{"formula": "orthorhombic tridymite (SiO2)", "sg": "C222_1", "experiment": "volume 15.08 Å³/atom (diffraction)", "xc": "PBE", "volume [Å3/atom]": 15.5}
{"formula": "Ge3Si3N8", "sg": "Imm2", "xc": "PET-OMat-S+D3(BJ) (machine-learned potential)", "volume [Å3/atom]": 9.1}
{"formula": "ScB4P5", "sg": "R3m", "xc": "PBEsol", "volume [Å3/atom]": 13.2}
{"formula": "WMoSe4", "sg": "Pmma", "case": "-0.5% isotropic strain within the (001) plane", "xc": "r²SCAN+D3(BJ)", "volume [Å3/atom]": 20.3}
{"formula": "SnSi2", "sg": "P6/mmm", "xc": "GFN1-xTB (tight binding)", "remark": "doubtful: it relaxed to a cell whose proportions differ from the given one's by over 8%", "volume [Å3/atom]": 17.1}
{"formula": "Ba2MnF6", "sg": "Cmce", "xc": "PBE+U", "volume [Å3/atom]": 18.5}
{"formula": "Ga4As3Bi", "sg": "Pmm2", "case": "+1.5% isotropic strain within the (001) plane", "xc": "SevenNet-0 (machine-learned potential)", "volume [Å3/atom]": 26.1}
{"formula": "GaAlO3", "sg": "R3c", "xc": "SevenNet-0 (machine-learned potential)", "volume [Å3/atom]": 9.4}
{"formula": "W3MoGeSi7", "sg": "Cm", "xc": "r2SCAN", "volume [Å3/atom]": 13.6}
{"formula": "Zn6SeTe5", "sg": "P3m1", "case": "-1% uniaxial strain along [1-100]", "xc": "vdW-DF-cx", "volume [Å3/atom]": 27.3}
{"formula": "HfTaNi6", "sg": "P-6m2", "case": "+2% isotropic strain within the (11-20) plane", "xc": "PBEsol", "volume [Å3/atom]": 12.4}
{"formula": "HgZnTe2", "sg": "P3m1", "case": "[0001] axis strained uniaxially by +1%", "xc": "PET-OMat-S (machine-learned potential)", "volume [Å3/atom]": 33.3}
{"formula": "ZrCoGe2Si2", "sg": "R3m", "xc": "r2SCAN", "volume [Å3/atom]": 16.3}
{"formula": "Ge2SiC", "sg": "Cm", "xc": "r2SCAN", "volume [Å3/atom]": 17.5}
{"formula": "δ-AuSn", "sg": "P6_3/mmc", "experiment": "volume 22.35 Å³/atom (diffraction)", "xc": "PET-OMAD-S (machine-learned potential)", "volume [Å3/atom]": 22.5}
{"formula": "InY6Li", "sg": "P-6m2", "xc": "PBE", "volume [Å3/atom]": 29.4}
{"formula": "SmS", "sg": "Fm-3m", "case": "[110] axis strained uniaxially by +2%", "experiment": "unstrained SmS (Fm-3m): volume 23.15 Å³/atom (diffraction)", "xc": "PBEsol", "volume [Å3/atom]": 23.2}
{"formula": "MgSnO2", "sg": "P4mm", "xc": "rev-vdW-DF2", "volume [Å3/atom]": 17.9}
{"formula": "CaSnGe2", "sg": "P4/mmm", "xc": "PET-OMAD-S (machine-learned potential)", "volume [Å3/atom]": 21.6}
{"formula": "Al2PAs", "sg": "R3m", "xc": "PBEsol", "volume [Å3/atom]": 21.7}
{"formula": "Ge3Si", "sg": "C2/m", "case": "-2% isotropic strain within the (001) plane", "xc": "PBE", "volume [Å3/atom]": 22.4}
{"formula": "CoPtPd", "sg": "P3m1", "xc": "PET-OMat-S (machine-learned potential)", "volume [Å3/atom]": 14.2}
{"formula": "Zr2CN", "sg": "P4/mmm", "case": "+1.2% isotropic strain within the (001) plane", "xc": "PBE", "volume [Å3/atom]": 12.8}
{"formula": "TaP", "sg": "P-6m2", "xc": "PBEsol", "volume [Å3/atom]": 15.5}
{"formula": "Pb2RuO4", "sg": "I4/mmm", "xc": "SevenNet-l3i5 (machine-learned potential)", "volume [Å3/atom]": 14.5}
{"formula": "ZnSnO2", "sg": "Imma", "xc": "PBE+D3(BJ)", "volume [Å3/atom]": 16.8}
{"formula": "Hf2TiVN4", "sg": "Cmmm", "case": "+1% isotropic strain within the (001) plane", "xc": "SCAN", "remark": "doubtful", "volume [Å3/atom]": 10.7}
{"formula": "CoPdNi2Ge4", "sg": "Pm", "case": "+0.75% uniaxial strain along [100]", "xc": "PET-OMat-S (machine-learned potential)", "volume [Å3/atom]": 14.3}
{"formula": "GaIn3As4", "sg": "Pmm2", "xc": "revTPSS", "volume [Å3/atom]": 27.1}
{"formula": "HfZrTa2Te8", "sg": "P2/m", "case": "[010] axis strained uniaxially by +1.2%", "xc": "r²SCAN+D3(BJ)", "volume [Å3/atom]": 28.9}
{"formula": "Mn5ZnO8", "sg": "F-43m", "xc": "PBEsol", "volume [Å3/atom]": 9.7}
{"formula": "SrTiO3", "sg": "R3m", "experiment": "SrTiO3 (Pm-3m): volume 11.91 Å³/atom (diffraction)", "xc": "r²SCAN+rVV10", "volume [Å3/atom]": 11.9}